Computed values

At the rVV10 level, NbSn$_2$Te$_2$S$_2$Se$_2$ (space group Cm) shows a volume of 28.0 Å³/atom. According to DFT-PBEsol, Fe3Ir (space group Pmmn) (remark: doubtful) has a volume of 11.0 Å³/atom. At the DFT-PBEsol level, ScNiAl$_4$ (space group P2$_1$/m) (remark: doubtful: it relaxed to a cell whose proportions differ from the given one's by over 8%) shows a volume of 15.9 Å³/atom. At the rVV10 level, Sn2TiS4TeSe (space group Cm) shows a volume of 25.2 Å³/atom. According to PET-OMAD-S (machine-learned potential), La2AlSi (space group Amm2) has a volume of 26.5 Å³/atom. According to DFT-r2SCAN, ScIn$_3$Bi$_2$O$_4$ (space group Amm2) has a volume of 18.8 Å³/atom. At the DFT-r2SCAN level, Nb$_2$Pd (space group I4/mcm) shows a volume of 17.4 Å³/atom. According to SevenNet-0 (machine-learned potential), CrNi$_4$ (space group I4/m) has a volume of 10.9 Å³/atom. According to DFT-HSE06, Na$_2$CdSiSe$_4$ (space group I$\bar{4}$2m) has a volume of 24.1 Å³/atom. According to DFT-r2SCAN, LaZn$_2$GaAl (space group Imm2) has a volume of 19.6 Å³/atom. According to rev-vdW-DF2, InSbS (space group Cm) has a volume of 27.9 Å³/atom. At the DFT-r2SCAN level, PdPtCu2 (space group P4/mmm) shows a volume of 13.3 Å³/atom. At the DFT-HSE06 level, Cs$_3$Rb$_2$I$_5$ (space group C2/m) shows a volume of 56.4 Å³/atom. In the lab, Sr2CoWO6 (P21/c) shows a volume of 12.39 Å³/atom (diffraction). According to MACE-MPA-0 (machine-learned potential), tetragonal strontium cobalt tungstate (remark: not the ground state) has a volume of 13.1 Å³/atom. According to PET-OMat-S (machine-learned potential), Mn$_5$Fe$_2$ (space group C2/c) has a volume of 10.6 Å³/atom. At the DFT-r2SCAN level, AgCuIn$_2$Se$_4$ (space group I$\bar{4}$2m) shows a volume of 26.2 Å³/atom.